Simulation summary

| Formula | Symmetry | System | observed | Functional | Remark | Result |
|---|---|---|---|---|---|---|
| wurtzite AlSb | P63mc | -2.25% uniaxial strain along [0001], other dimensions held | unstrained AlSb (F-43m): highest zone-centre phonon 319 cm⁻¹ (infrared reststrahlen reflectivity) | DFT-r2SCAN | without LO-TO splitting | highest phonon wavenumber at q = 0 (without LO–TO splitting) 337 cm-1 |
| LiBiTi2O6 | Pmm2 | - | - | rSCAN | doubtful | electron effective mass 1.50 m_0 |